First-principles data

[HSE] CrTaO4 [I41md], (110) surface, 9.3 Å film: magnetization M = 0.50 μB/atom
[GGA-PBEsol] tetragonal SiS2 [I-42d], (110) surface, 13.3 Å film: EA = 3.99 eV
[GGA-PBEsol] Pd [Fm-3m], Al substituting for Pd, 1 in 27: a = 3.868 Å, mean distance between the dopant and its 12 nearest neighbours = 2.707 Å, relative variation of the volume per atom = -0.315 %
[MACE-MPA-0 (machine-learned potential)] high-temperature tetragonal niobium oxyphosphate, neutral O self-interstitial, 28-atom supercell, referenced to the pure elements: E_form = 1.37 eV
[r²SCAN] Al3 Co1 Rh1 Ru1(010) slab [Amm2, No. 38], thickness t = 6.2 Å: surface energy = 2.46 J m⁻²
[PET-OMat-S (machine-learned potential)] Bi1 Ga1 In1 Sb1 [R3m, No. 160]: volume = 35.2 A^3/atom
[MACE-MPA-0 (machine-learned potential)] Ag2 In1(11-20) slab [R-3m, No. 166], thickness t = 7.8 Å: surface energy = 0.51 J m⁻²
[r²SCAN] Ge1 N4 Si1 Zn2 [P2_1, No. 4]: volume = 10.8 A^3/atom
[PBE0@PBE] Hf1 O4 Sn1(010) slab [P2_1/m, No. 11], thickness t = 3.5 Å: computed smallest direct gap = 5.259 eV
[MACE-MPA-0 (machine-learned potential)] Na2ReBr6, sheet: formation energy = -1.04 eV atom⁻¹
[r²SCAN+D3(BJ)-ATM] M-yttrium niobate(010) slab, thickness t = 10.9 Å: computed smallest direct gap = 3.997 eV [experimental value: bulk YNbO4 (C2/c): band gap = 4.1 eV (powder, absorption edge and luminescence excitation)]
[MACE-MPA-0+D3(BJ) (machine-learned potential)] Sb2Te3 [R-3m], neutral Te vacancy (6-fold site), 35-atom cell, Te-rich: E_form = 1.64 eV
[GGA-PBE] In5 Sb3 [I4/mmm, No. 139]: DOS within ~0.4 eV of EF = 0.507 states/eV per atom, Γ-point frequency of the computational cell's topmost phonon branch = 108.1 cm-1
[r²SCAN] cubic aluminum arsenide(110) slab, thickness t = 8.0 Å: EA = 4.14 eV [experimental value: AlAs (F-43m): electron affinity = 3.5 eV (300 K)]
[TPSS] As1 Ga2 P1, (100)-oriented film, t_film ≈ 8 Å, surface ∥ parent {11-20}_hex, N replacing the outermost As: EA = 3.90 eV
[GGA-PBEsol] Ta4N4Se3S [I4mm]: volume = 13.4 A^3/atom